compound, space group, case, functional, remark, result, observed
CsCl-type CsI, Pm-3m, -, GGA-PBEsol, without LO-TO splitting, highest phonon wavenumber at q = 0 (without LO–TO splitting) 58 cm-1, highest zone-centre phonon 63.71 cm⁻¹ (measured phonon dispersion)
rhombohedral K2LiAs, R3m, -, GGA-PBEsol, -, elastic constant C33 5.11 GPa; elastic constant C44 8.13 GPa; ν (Hill average) 0.195; longitudinal sound velocity vl (polycrystalline) 2.992 km/s; S-wave velocity of the polycrystalline material 1.842 km/s; elastic Debye temperature θD 194.9 K, -
beta-ZrSi, -, "+3% biaxial strain in the (010) plane, other dimensions held", WC, doubtful, average electron speed at the Fermi level 3.974 10⁵ m/s, -
In7N2P4As, R3m, "-2.25% uniaxial strain along [11-20], other dimensions held", HSE, -, computed energy gap 0.26 eV, -
AgCd2AlS4, I-42m, -, r²SCAN, without LO-TO splitting, highest phonon wavenumber at q = 0 (without LO–TO splitting) 428 cm-1, -
cubic YbNi4Cd, F-43m, "-3% biaxial strain in the (111) plane, other dimensions held", r²SCAN, -, density of states within about 0.2 eV of the Fermi energy 2.439 states/eV per atom; E_strained − E_unstrained 28.63 meV per atom; mean biaxial stress (tension positive) -12.04 GPa, -
rhombohedral ordered Sc0.4In0.4Ga0.2N, R-3m, -, r²SCAN, without LO-TO splitting, highest phonon wavenumber at q = 0 (without LO–TO splitting) 646 cm-1, -
orthorhombic ZrGe, Cmcm, -, GGA-PBEsol, -, "density of states within about 0.2 eV of the Fermi energy 0.323 states/eV per atom; average electron speed at the Fermi level 4.084 10⁵ m/s; Drude ħω_p (rms average over x, y and z) 3.317 eV; ρ × λ (directional average) 25.18 10⁻¹⁶ Ω m²; energy per atom referenced to the Fm-3m structure -85.35 meV per atom", -
monoclinic ordered LaYP0.5Sb0.5Bi, P2/m, -2.4% biaxial strain in the (100) plane, GGA-PBEsol, without LO-TO splitting, highest phonon wavenumber at q = 0 (without LO–TO splitting) 240 cm-1, -
In3AlSbAs3, Pmm2, on the lattice of In3AlSbP3, GGA-PBEsol, -, lowest zone-center optical phonon frequency (negative if imaginary) 34.31 cm-1, -
tetragonal AgAuCdSiS4, I-4, -, GGA-PBEsol, doubtful, hole conductivity effective mass (directional harmonic mean) 0.767 m0, -
cubic WMn2Ga, Fm-3m, -, HSE, without LO-TO splitting, highest phonon wavenumber at q = 0 (without LO–TO splitting) 219 cm-1, -
monoclinic ordered In0.5Ga0.5P0.25Sb0.75, Cm, at 4.5 GPa, r²SCAN, -, maximum distance from Ga to its first-shell neighbors 2.620 Å; volume change -6.874 %, -
orthorhombic ScHf2N, Cmmm, -, SOGGA11, -, "density of states within about 0.2 eV of the Fermi energy 0.722 states/eV per atom; average electron speed at the Fermi level 3.322 10⁵ m/s; Drude ħω_p (rms average over x, y and z) 3.804 eV; ρ × λ (directional average) 13.11 10⁻¹⁶ Ω m²", -
tetragonal Cs2CaCdP2, P-4m2, -, N12, -, elastic constant C33 16.88 GPa; elastic constant C44 11.32 GPa; ν (Hill average) 0.198; longitudinal sound velocity vl (polycrystalline) 2.951 km/s; S-wave velocity of the polycrystalline material 1.811 km/s; elastic Debye temperature θD 189.8 K, -
hexagonal Ru5Al3, P-6m2, -, SCAN, -, density of states within about 0.2 eV of the Fermi energy 0.645 states/eV per atom, -